formula  symmetry  system  theory  remark  result  lab value
HfO4Sn  I41/amd  -  HSEsol  -  calculated band gap Eg 4.10 eV  -
BaCl3S3Sr2Tl3  Cm  -  optPBE-vdW  -  atomic volume 32.8 Å³/atom  -
MgScCu  Cmcm  -  HSE06  -  density of electronic states g(E) within roughly 0.2 eV on either side of the Fermi level 0.487 states/eV per atom  -
CaHfO6Sc2  R-3  -  HSE06  -  calculated minimum direct energy gap 6.316 eV  -
Al4Br4S2SeTe  P1  -  rVV10  -  atomic volume 28.6 Å³/atom  -
SnGe2Sb2Te6  R3m  -  MS-PBEl  doubtful: it includes the strain energy of another functional's geometry  ΔHf -0.10 eV/atom  -
LiTlGeF6  P312  -  PET-MAD-S 1.6 (machine-learned potential)  -  atomic volume 15.5 Å³/atom  -
CsLuS2  P63/mmc  -  PBEsol  -  calculated minimum direct energy gap 2.695 eV  -
Ga2LaZn  P4/mmm  -  r2SCAN  -  density of electronic states g(E) within roughly 0.2 eV on either side of the Fermi level 0.410 states/eV per atom; average electron speed at the Fermi level 6.487 10⁵ m/s; unscreened plasma energy averaged over polarisation directions 4.836 eV; ab-plane unscreened plasma frequency 4.876 eV; ħω_p,c 4.754 eV; ⟨ρλ⟩ (orientational average) 15.49 10⁻¹⁶ Ω m²  -
BaNRu  P42/mmc  -  r2SCAN  -  density 6.694 g cm⁻³; mean nearest-neighbour distance 2.222 Å; unit-cell parameter a 3.762 Å; unit cell dimension c 8.849 Å; average distance from the Ru site to its 2 nearest neighbors 1.881 Å  -
Mg3Hg3S4Se2  P3m1  -  PET-OMAD-S+D3(BJ) (machine-learned potential)  -  bulk modulus 57 GPa  -
ZrHf3Al2C2  P3m1  -  PET-OMAD-S (machine-learned potential)  -  atomic volume 16.4 Å³/atom  -
MgSrZn2  R3m  -  PBEsol  without LO-TO splitting  maximum zone-center phonon frequency (no LO-TO splitting) 223 cm-1  -
AgLaPt  P4/nmm  -  MACE-MPA-0 (machine-learned potential)  -  elastic modulus C44 32.15 GPa; isotropic Poisson ratio (VRH) 0.338; longitudinal sound velocity vl (polycrystalline) 3.297 km/s; polycrystalline transverse sound velocity 1.633 km/s; Debye temperature from elastic constants 191.3 K  -
BiIMgS2  C2/m  -  PET-MAD-S 1.6 (machine-learned potential)  -  Voigt–Reuss–Hill shear modulus 22.60 GPa; Young's modulus E in the Hill approximation 55.79 GPa; highest zone-center phonon frequency of the computed cell 303.2 cm-1; isotropic Poisson ratio (VRH) 0.234; longitudinal sound velocity vl (polycrystalline) 3.472 km/s; polycrystalline transverse sound velocity 2.046 km/s  -
AsGa3InSb3  Pmm2  -  MACE-MPA-0 (machine-learned potential)  -  lowest Γ-point phonon frequency excluding acoustic modes (imaginary reported as negative) 43.15 cm-1  -
In2O11Si3Sn  P1  -  HSE06+D3(BJ)  -  bulk modulus 58 GPa  -
As4Cd2SiSn  I-42m  ε_[100] = +2.4%, uniaxial  r2SCAN  -  lowest Γ-point phonon frequency excluding acoustic modes (imaginary reported as negative) 49.20 cm-1  -
AlCV2  R-3m  using the V2CSn cell parameters  PBEsol  -  density of electronic states g(E) within roughly 0.2 eV on either side of the Fermi level 0.924 states/eV per atom; average electron speed at the Fermi level 2.427 10⁵ m/s; unscreened plasma energy averaged over polarisation directions 3.762 eV; ab-plane unscreened plasma frequency 3.691 eV; ħω_p,c 3.899 eV; ⟨ρλ⟩ (orientational average) 10.44 10⁻¹⁶ Ω m²  -
Ca2La4Pd3Pt3  I4/mmm  -  PBEsol  -  ΔHf -0.83 eV/atom  -
PdRuZr4  P4/mmm  -  HSE12s  -  calculated band gap Eg 0.00 eV  -
Ge2Mo3SiTi3  P-62m  ε_[0001] = -1%, uniaxial  PBEsol  -  lowest Γ-point phonon frequency excluding acoustic modes (imaginary reported as negative) 131.4 cm-1  -
CuNa2O2Rb  I4mm  -  PET-MAD-S 1.6+D3(BJ) (machine-learned potential)  -  atomic volume 16.7 Å³/atom  -
I4InNa  I-4  -  r2SCAN  -  atomic volume 49.7 Å³/atom  I4InNa (P21/c): volume = 42.34 Å³/atom (diffraction)
stannite-type Cu2GeSe4Zn  -  -  PBEsol  without LO-TO splitting  maximum zone-center phonon frequency (no LO-TO splitting) 260 cm-1  -
As4Ba2CoIr3  C222  -  HSE06  -  net magnetization 0.11 μ_B/atom  -
CuPtSb  F-43m  -  LDA  -  bulk modulus 146 GPa  -
AsSbSr2Zn  Cmc21  -  PET-OMat-S+D3(BJ) (machine-learned potential)  -  bulk modulus 37 GPa  -
GeO4PbSr2  Pmm2  -  HSE06  doubtful: it includes the strain energy of another functional's geometry  formation energy referenced to the Pmmn phases of SrGeO2 and SrPbO2 -0.480 meV per atom  -
CdCuInS3  Cm  -  r2SCAN  -  Voigt–Reuss–Hill shear modulus 22.35 GPa; Young's modulus E in the Hill approximation 60.40 GPa; isotropic Poisson ratio (VRH) 0.351; longitudinal sound velocity vl (polycrystalline) 4.534 km/s; polycrystalline transverse sound velocity 2.170 km/s  -
In2N4SnZn  I-4  -  HISS  -  calculated minimum direct energy gap 1.492 eV  -
LaHfGa2  Cmmm  -  HISS  -  calculated band gap Eg 0.00 eV  -